| crystal | symmetry | system | theory | result | measured |
|---|---|---|---|---|---|
| MnRuIrGe | F-43m | - | r2SCAN | lattice constant a 6.019 Å; density 12.82 g/cm³; mean distance to the nearest neighbour 2.606 Å; shortest distance between two atoms 2.606 Å | - |
| Ge8S3Te5 | Pm | - | PBEsol | lattice constant a 4.173 Å; lattice constant b 4.030 Å; lattice constant c 22.82 Å | - |
| Y3AsTe2 | P-3m1 | - | r2SCAN | lattice constant a 4.246 Å; lattice constant c 10.66 Å | - |
| β-InSe | - | point defect Ir_In, 1 in 16 | r2SCAN+D3(BJ) | lattice constant a 4.020 Å; lattice constant c 16.79 Å; mean distance from the doped site to its 4 nearest neighbours 2.437 Å; change in volume per atom -1.468 % | - |
| MnK6Te4 | P63mc, hexagonal | - | r2SCAN | lattice constant a 10.97 Å; lattice constant c 8.407 Å | a = 10.911, c = 8.387 Å (diffraction) |
| Rb2AgBr3Cl | Amm2 | Se substituting for Cl, 25% Se | r2SCAN | lattice constant a 4.494 Å; lattice constant b 10.55 Å; lattice constant c 10.94 Å; mean distance from the doped site to its nearest neighbour 2.475 Å; change in volume per atom 1.059 % | - |
| ThNAt | P4/nmm, tetragonal | - | r2SCAN+D3(BJ) | lattice constant a 4.135 Å; lattice constant c 9.667 Å | - |
| Nb4Ta5Zr | P4/mmm, tetragonal | - | r2SCAN | lattice constant a 3.328 Å; lattice constant c 16.75 Å; density 12.24 g/cm³; mean distance to the nearest neighbour 2.856 Å; shortest distance between two atoms 2.802 Å | - |
| AgPd14Hf | P4/mmm, tetragonal | - | r2SCAN | lattice constant a 5.584 Å; lattice constant c 7.843 Å | - |
| AlGaInSb3 | P2, monoclinic | point defect Ti_In, 1 in 4 | r2SCAN | lattice constant a 6.246 Å; lattice constant b 6.346 Å; lattice constant c 9.847 Å; mean distance from the doped site to its 4 nearest neighbours 2.732 Å; change in volume per atom -0.679 % | - |
| TiLaO3 | R-3c, rhombohedral | - | PBEsol | lattice constant a 5.569 Å; lattice constant c 13.37 Å | - |
| GaRhHfMg | F-43m, cubic | - | r2SCAN | lattice constant a 6.442 Å | - |
| AlNi2Nb | P63/mmc, hexagonal | - | r2SCAN | lattice constant a 4.019 Å; lattice constant c 7.669 Å | - |
| InCdLiSe3 | P1, triclinic | - | HSE06 | lattice constant a 14.11 Å; lattice constant b 4.237 Å; lattice constant c 6.027 Å; density 4.799 g/cm³; mean distance to the nearest neighbour 2.562 Å; mean distance from Se to its 4 nearest neighbours 2.605 Å | - |
| NiAgCu2In8 | C222 | - | r2SCAN | lattice constant a 5.346 Å; lattice constant b 9.404 Å; lattice constant c 9.500 Å | - |
| TiAl3-type Pd3V | - | point defect Li_Pd (site 2 of 2), 1 in 24 | r2SCAN | lattice constant a 3.839 Å; lattice constant c 7.826 Å; mean distance from the doped site to its 12 nearest neighbours 2.714 Å; change in volume per atom -0.125 % | - |
| CuAuLaCa | F-43m, cubic | - | PBEsol | lattice constant a 7.197 Å | - |
| inverse Heusler Mn2CoSi | F-43m | - | PBEsol | lattice constant a 5.548 Å; density 7.656 g/cm³; mean distance to the nearest neighbour 2.403 Å; mean distance from Mn to its 8 nearest neighbours 2.403 Å | - |
| corundum-type V2O3 | R-3c, rhombohedral | point defect Pt_V, 1 in 16 | r2SCAN | lattice constant a 4.984 Å; lattice constant c 14.08 Å; mean distance from the doped site to its 6 nearest neighbours 2.233 Å; change in volume per atom 0.950 % | - |
| ordered CdS0.5Te0.5 | P3m1, trigonal | point defect Sb_S (site 2 of 3), 1 in 9 | r2SCAN | lattice constant a 4.410 Å; lattice constant c 21.76 Å; mean distance from the doped site to its 4 nearest neighbours 2.754 Å; change in volume per atom 1.183 % | - |
| TaW3S6Se2 | Pmm2 | Cl substituting for Se, 1 in 4 | r2SCAN+D3(BJ) | lattice constant a 3.228 Å; lattice constant b 12.48 Å; lattice constant c 5.586 Å; mean distance from the doped site to its 3 nearest neighbours 2.482 Å; change in volume per atom -1.042 % | - |
| ordered In0.625Al0.375Sb | Amm2, orthorhombic | point defect P_Sb (site 4 of 6), 1 in 16 | r2SCAN | lattice constant a 4.507 Å; lattice constant b 8.998 Å; lattice constant c 25.45 Å; mean distance from the doped site to its 4 nearest neighbours 2.535 Å; change in volume per atom -1.992 % | - |
| CdGeN2 | I-42d, tetragonal | point defect Zn_Cd, 1 in 10 | r2SCAN | lattice constant a 4.880 Å; lattice constant c 8.655 Å; mean distance from the doped site to its 4 nearest neighbours 2.112 Å; change in volume per atom -1.285 % | - |
| Ga2In5AsSb6 | Cm, monoclinic | - | r2SCAN | lattice constant a 7.808 Å; lattice constant b 4.508 Å; lattice constant c 25.93 Å | - |